Simulation summary

NiBe6BC2 (space group I4/mmm), no spin | r²SCAN | volume: 7.2 Å³ per atom
LaNiGeN (space group P4/nmm) | r²SCAN | volume: 16.0 Å³ per atom
Na2TcO4 (space group Fd-3m) | r²SCAN | volume: 13.2 Å³ per atom
CsMnCl4 (space group R-3) | PBE | volume: 32.5 Å³ per atom
SrCuN (space group Cmcm) | r²SCAN | volume: 19.3 Å³ per atom; vs measured: SrCuN (Pnma): volume 17.92 Å³/atom (diffraction)
yttrium oxychloride (space group Pmmn) | r²SCAN+D4 | volume: 21.9 Å³ per atom; vs measured: YOCl (P4/nmm): volume 16.75 Å³/atom (diffraction)
Co8Pt (space group I4/mmm) | r²SCAN | volume: 11.4 Å³ per atom
sodium chloride (space group P-1) | r²SCAN | volume: 35.0 Å³ per atom; vs measured: NaCl (Fm-3m): volume 21.99 Å³/atom (293 K, diffraction)
Mg3BiN (space group Pm-3m) | r²SCAN | volume: 17.0 Å³ per atom
NaCl-type calcium telluride | HSE06 | volume: 32.5 Å³ per atom; vs measured: volume 31.93 Å³/atom (diffraction)
CsAu3Te2 (space group R3m) | HSE06 | volume: 43.2 Å³ per atom
RbCoF4 (space group P21/c) | r²SCAN+U | volume: 14.9 Å³ per atom
Na2MgHg3Tl3 (space group P63/mcm), no spin | r²SCAN | volume: 25.8 Å³ per atom
CsMoCl3 (space group P-6m2) | r²SCAN+rVV10 | volume: 26.4 Å³ per atom
Mn3VO6 (space group P-3m1) | r²SCAN+U | volume: 11.3 Å³ per atom
Li2PdF4 (space group P21/c) | r²SCAN | volume: 12.3 Å³ per atom
Li2EuGe (space group Fm-3m) | r²SCAN | volume: 18.9 Å³ per atom
B2 HfPd | PBE | volume: 18.5 Å³ per atom
KLiS (space group P4/nmm) | r²SCAN+rVV10 | volume: 21.1 Å³ per atom
Li2FeO2 (space group Immm) | r²SCAN | volume: 10.2 Å³ per atom
TiFe3Co8Al4 (space group R-3m) | r²SCAN | volume: 11.6 Å³ per atom
AuInTeSe (space group Pbam) | PBEsol | volume: 28.5 Å³ per atom
Bi4B4O3F6 (space group R32), no spin | r²SCAN+rVV10 | volume: 18.3 Å³ per atom
Bi2Mn3O9 (space group P2/m) | r²SCAN+U | volume: 15.8 Å³ per atom
NaBaTa2O6 (space group P4/mmm) | r²SCAN | volume: 13.0 Å³ per atom
La2BrCl2 (space group C2/m) | HSEsol | volume: 31.1 Å³ per atom
KNaLu2O4 (space group R-3m) | r²SCANh | volume: 14.1 Å³ per atom
AgIn (space group Pnma) | r²SCAN | volume: 21.1 Å³ per atom
AgMgAlF6 (space group Pmma) | r²SCAN | volume: 11.9 Å³ per atom
ThSiCl (space group P-3m1) | optB86b-vdW | volume: 24.7 Å³ per atom
yttrium hydroxide (space group P21) | r²SCAN+rVV10 | volume: 8.5 Å³ per atom; vs measured: Y(OH)3 (P63/m): volume 8.59 Å³/atom (diffraction)
AgCo3CrSe5 (space group Cm) | r²SCAN | volume: 20.6 Å³ per atom